| crystal | symmetry | system | method | remark | result | experiment |
|---|---|---|---|---|---|---|
| CuInTe2 | I-42d | Si substituting for In, 1 in 8 | GGA-PBEsol | - | substitution energy 1.52 eV | - |
| pyrite-type PdN2 | - | point defect As_Pd, 12.5% As-doped | r²SCAN | doubtful | lattice constant a 4.949 Å; mean distance from the doped site to its 6 nearest neighbours 2.180 Å; change in volume per atom -6.153 % | - |
| Cu3Au-type PtCu3 | - | point defect Pb_Cu, 1 out of 24 | r²SCAN | - | lattice constant a 3.721 Å; mean distance from the doped site to its 12 nearest neighbours 2.735 Å; change in volume per atom 3.068 % | - |
| ordered Mg0.25Cd0.25Zn0.5Te0.625Se0.375 | Pm | - | HSE06 | - | density 5.007 g/cm³; mean distance to the nearest neighbour 2.594 Å; lattice constant a 7.530 Å; lattice constant b 4.355 Å; lattice constant c 14.48 Å; β of the conventional cell 100.1 ° | - |
| HPbSeBr | C2/m | neutral H interstitial, 24-atom cell | mBEEF | - | net spin moment of the cell 1 μB; largest spin moment on one atom 0.284 μB | - |
| Zr5Te3S | Cm | - | PET-OMat-S (machine-learned potential) | - | transverse speed of sound in a polycrystal 2.463 km/s; elastic Debye temperature 282.0 K | - |
| stannite Cu2HgSnS4 | - | vanadium-for-Sn substitution, 1 out of 4 | HSE06 | - | calculated widest gap near the Fermi level 1.061 eV; calculated gap between filled and empty levels 1.061 eV; net spin moment of the cell 1 μB; largest spin moment on one atom 1.270 μB | undoped Cu2HgSnS4 (I-42m): band gap 0.9 eV (powder, diffuse reflectance) |
| TaRhCoZn | F-43m | (110) surface plane, 6.4 Å thick film | optPBE-vdW | - | net magnetic moment 0.00 μB per atom | - |
| ordered AgAlS0.5Te1.5 | C2 | point defect O_S, 1 out of 4 | GGA-PBEsol | - | substitution energy -1.76 eV | - |
| GaAl3N3As | Pm | - | rSCAN | - | density of states within about 0.4 eV of the Fermi level 0.046 states/eV per atom | - |
| TiNbCo6 | Fm-3m | neutral point defect H_i, 32-atom cell, chemical potentials of the pure elements | GGA-PBEsol | doubtful: the cells may be in different spin or electronic states, so their differences needn't come from the stated change | formation energy -0.56 eV | - |
| PdPtSn | P31m | neutral point defect C_i, 27-atom simulation cell | r²SCAN | - | density of states within about 0.4 eV of the Fermi level 0.259 states/eV per atom | - |